Simulation summary

Experimentally, TaMn2 (P63/mmc) has a formation enthalpy of -43 kJ/mol (give or take 0.026, by direct synthesis calorimetry).
Q: What does r²SCAN+rVV10, corrected for spin-orbit coupling give for C14 TaMn2?
A: The formation enthalpy is -0.12 eV/atom.

Q: What does optB88-vdW give for Zr5Ge3 (P6_3/mcm, #193)?
A: The formation enthalpy is -0.79 eV/atom.

Experimentally, La2O3 (P-3m1) has a formation enthalpy of -1792 kJ/mol (powder, 298.15 K, assessed combustion and solution calorimetry).
Q: What does HSEsol give for cubic lanthanum oxide?
A: The formation enthalpy is -3.59 eV/atom.

Experiment gives Ag2CrO4 (Pnma) a formation enthalpy of -731.74 kJ/mol (298 K).
Q: What does BLYP give for Ag2CrO4 (Pnma) (remark: it relaxed far from the starting structure)?
A: The formation enthalpy is -1.23 eV/atom.

Q: What does AM05 give for MoSi2-type OsAl2?
A: The formation enthalpy is -0.52 eV/atom.

Task: estimate the r²SCAN+D3 result for trirutile nickel tantalate.
Answer: formation enthalpy -2.70 eV/atom

Q: What does LAK give for AlB2-type terbium diboride?
A: The formation enthalpy is -0.53 eV/atom.

Experimentally, SbTeI (C2/m) has a formation enthalpy of -55.9 kJ/mol (at 298 K, by electromotive force measurements).
Q: What does r²SCAN+rVV10, corrected for spin-orbit coupling give for SbTeI (C2/m)?
A: The formation enthalpy is -0.25 eV/atom.

Q: What does MS2 give for skutterudite rhodium triarsenide?
A: The formation enthalpy is -0.51 eV/atom.

Measurements on Fe2P (P-62m) find a formation enthalpy of -161 kJ/mol, or -0.556 eV/atom (298 K).
Q: What does revPBE give for Fe2P (diiron phosphide) (P-62m, #189)?
A: The formation enthalpy is -0.43 eV/atom.

When CrF3 (R-3c) is measured, the formation enthalpy is -2.881 eV/atom (298 K).
Task: estimate the BEEF-vdW, with its ensemble's spread result for CrF3 (R-3c).
Answer: formation enthalpy -2.80 eV/atom

Measurements on CuInS2 (I-42d) find a formation enthalpy of -221.7 kJ/mol.
Q: What does revTPSS give for chalcopyrite copper indium sulfide (I-42d, #122)?
A: The formation enthalpy is -0.40 eV/atom.

As measured, WSe2 (P63/mmc) has a formation enthalpy of -185.3 kJ/mol (298 K).
Q: What does optB88-vdW give for 2H-tungsten diselenide?
A: The formation enthalpy is -0.54 eV/atom.

In the lab, FeB (Pnma) shows a formation enthalpy of -17 kcal/mol (298 K).
Task: estimate the BLYP result for B27 iron monoboride.
Answer: formation enthalpy -0.23 eV/atom

Task: estimate the HSE06+D3 result for Bi2ZnB2O7 (bismuth zinc oxyborate) (Pba2, #32).
Answer: formation enthalpy -1.86 eV/atom

In experiments on HfCo (Pm-3m), the formation enthalpy is -85.6 kJ/mol (298 K, direct synthesis calorimetry).
Q: What does r²SCAN+D4 give for B2 HfCo (Pm-3m)?
A: The formation enthalpy is -0.40 eV/atom.

When Ni2MnGa (Fm-3m) is measured, the formation enthalpy is -119.2 kJ/mol (298 K, direct reaction calorimetry).
Task: estimate the HSEsol result for L21 Ni2MnGa.
Answer: formation enthalpy -0.49 eV/atom

Task: estimate the HSEsol result for green phase BaTm2CuO5.
Answer: formation enthalpy -2.99 eV/atom

Q: What does PBE0 give for NdGaO3 (neodymium gallate) (Pnma, #62)?
A: The formation enthalpy is -2.79 eV/atom.

In the lab, EuF3 (Pnma) shows a formation enthalpy of -1638 kJ/mol, or -4.2442 eV/atom.
Task: estimate the DFT-PBE result for orthorhombic europium(III) fluoride.
Answer: formation enthalpy -3.60 eV/atom

In the lab, V3Ge (Pm-3n) shows a formation enthalpy of -141.2 kJ/mol (cubic, 298 K).
Task: estimate the LAK result for A15 V3Ge (Pm-3n).
Answer: formation enthalpy -0.34 eV/atom

Task: estimate the DFT-HSE06 result for CsTbCdSe3 (Cmcm, #63).
Answer: formation enthalpy -1.55 eV/atom

In the lab, PrH2 (Fm-3m) shows a formation enthalpy of -200 kJ/mol, or -0.691 eV/atom (single crystal, 298 K).
Task: estimate the OFR2 result for fluorite-type praseodymium dihydride.
Answer: formation enthalpy -0.69 eV/atom

Task: estimate the r²SCAN0 result for Cs2HgSn3S8 (P2_12_12_1, #19).
Answer: formation enthalpy -0.78 eV/atom